Calculated properties

| Compound | Space group | Case | Functional | Remark | Result | experimental value |
|---|---|---|---|---|---|---|
| face-centered cubic Au | - | - | r²SCAN+rVV10 | - | bulk modulus K 164 GPa | bulk modulus 166 GPa (298 K) |
| TaWVP3 | Cm | - | PET-OMAD-S (machine-learned potential) | - | average volume per atom 14.2 A^3/atom | - |
| CrFeCl3Br3 | R3 | - | r²SCAN+rVV10 | doubtful | hole effective mass (harmonic mean over directions) 2.747 mₑ | - |
| BiSbSeTe2 | - | 2D sheet | PBE0@PBE | - | calculated energy gap 1.69 eV | - |
| CuMgS2 | No. 187 | - | PBE+D3 | - | density of states within about 0.4 eV of the Fermi energy 0.463 states/eV per atom | - |
| hexagonal close-packed Ir | - | - | TPSS | without LO-TO splitting | top zone-centre optical mode 201 1/cm | - |
| SrTiO3 | No. 74 | - | PBEsol | - | hole effective mass (harmonic mean over directions) 1.482 mₑ | - |
| SnGeO4 | No. 65 | +1.8% shear deformation between [001] and [010] | rigid-ion Morse (force field) | - | ΔE vs. the undeformed cell 0.959 meV atom⁻¹; shearing stress (τ) 1.608 GPa | - |
| SnSSe | No. 24 | - | HSE06 | - | calculated energy gap 2.17 eV | SnSSe (alloy, P-3m1): band gap 1.59 eV (nanostructure, diffuse reflectance) |
| zincblende ZnO | - | (111) in-plane biaxial strain of +3% | BLYP | - | frequency of the lowest Γ-point optical mode (negative values denote imaginary frequencies) 308.0 1/cm | - |
| SnSi2O6 | C222 | +3% uniaxial strain along [010] | PBE | - | ΔE vs. the undeformed cell 2.307 meV atom⁻¹; uniaxial stress (tension positive) 1.534 GPa | - |
| BaAl4 | No. 139 | under uniaxial strain of +1.5% in the [001] direction | LAK | - | density of states within about 0.2 eV of the Fermi energy 0.225 states/eV per atom | - |